AgNi (P4/mmm, No. 123) by PET-OMat-S (machine-learned potential) => atomic volume 14 A^3/atom
ZrTi2N2O (I4mm), (110) surface, 8.7 Å film by revPBE => E_vac − EF 2.0 eV
AlAu, (100)-oriented slab, around 13 angstroms thick, outermost aluminum swapped out for lead by PBEsol => E_vac − EF 4.1 eV
ordered Ge₀.₀₆₂₅Si₀.₉₃₇₅ (P3m1, No. 156) by HSE06 => theoretical largest energy gap near the Fermi level 0.944 eV, theoretical ε(lowest unoccupied) − ε(highest occupied) 0.944 eV
Ba₂O₆TeZn (I4/mmm, No. 139), substitutional Rb impurity at the Ba site (RbBa), on 1 of 6 sublattice sites by PBEsol => cell parameter a 5.755 Å, c 8.170 Å, average nearest-neighbor distance at the 12-coordinate dopant site 2.924 Å, volumetric strain based on volume per atom 0.271 %
Cu₂Te₂Tl(100) surface (I4/mmm, No. 139), 5.9 Å slab by r2SCAN => DOS within ~0.2 eV of EF 0.455 states/eV per atom
MgZnO2 (P3m1), (11-20) surface, 8.2 Å film by PBE => ionization potential (IP) 5.7 eV
Ge₂N₄Si(010) surface (P2₁/m, No. 11), 4.6 Å slab by PBE => γ_surf 2.2 J m⁻²
Al₆CuPt₂ (P-3m1, No. 164) by MS2 (remark: doubtful: it includes the strain energy of another functional's geometry) => formation energy per atom -0.6 eV/atom
RbO3I (R3m) by SevenNet-l3i5 (machine-learned potential) => atomic volume 20 A^3/atom; vs expt.: RbO3I (Pm-3m): volume 18.47 Å³/atom (diffraction)
ordered AlP₀.₇₅Sb₀.₂₅(11-20) surface (R3m, No. 160), 6.0 Å slab by PET-OMAD-S (machine-learned potential) => γ_surf 0.8 J m⁻²
alpha-O₅V₂(010) surface, 17.3 Å slab by PBEsol => average distance from each atom to its closest neighbor 1.696 Å, distance between the top and bottom atomic planes of the slab 15.95 Å, minimum atomic pair distance r_min 1.590 Å
CGeSn₂(11-20) surface (R3m, No. 160), 7.7 Å slab by PET-MAD-S 1.6 (machine-learned potential) => γ_surf 0.7 J m⁻²
hexagonal Si₂Ta(0001) surface, 8.7 Å slab by vdW-DF-cx (remark: doubtful: it includes the strain energy of another functional's geometry) => γ_surf 2.7 J m⁻²
ordered Bi₂Se₀.₅Te₂.₅, neutral Te vacancy (VTe) (site 2 of 3) in a sheet, cell size N_atoms = 20 by r2SCAN (remark: doubtful) => ionization potential (IP) 5.0 eV
PtSSe₃Sn (P3m1, No. 156), substitutional As impurity at the Se site (AsSe) (site 1 of 3), on 1 of 12 sublattice sites by PET-MAD-S 1.6 (machine-learned potential) (remark: doubtful: it includes the strain energy of another functional's geometry) => energy of substitution 0.7 eV
CoFe₄(001) surface (I4/mmm, No. 139), 7.0 Å slab by MACE-MPA-0 (machine-learned potential) => γ_surf 2.7 J m⁻²
γ′-Ni3Al (Pm-3m), (111) surface, 4.1 Å film by SevenNet-l3i5 (machine-learned potential) => γ_surf 1.8 J m⁻²
Al3Ga3As2Sb4 (C222) by LDA => atomic volume 26 A^3/atom
Cu₃Rh (Pm-3m, No. 221) by PET-MAD-S 1.6 (machine-learned potential) => bulk modulus 146 GPa
Al₃Co₆Ni₂Ta (Pmm2, No. 25) by MACE-MPA-0 (machine-learned potential) => formation energy per atom -0.3 eV/atom
LuYIr6B4 (P6/mmm) by RPBE => formation energy per atom -0.7 eV/atom
ordered Hf₀.₅Ti₀.₅GeSi(100) surface (C2, No. 5), 6.6 Å slab by PBE => average distance from each atom to its closest neighbor 2.627 Å, distance between the top and bottom atomic planes of the slab 4.625 Å, minimum atomic pair distance r_min 2.529 Å
C₆Ti₅V (C2/m, No. 12) by PBEsol => lowest zone-center optical phonon frequency (negative if imaginary) 241.2 cm-1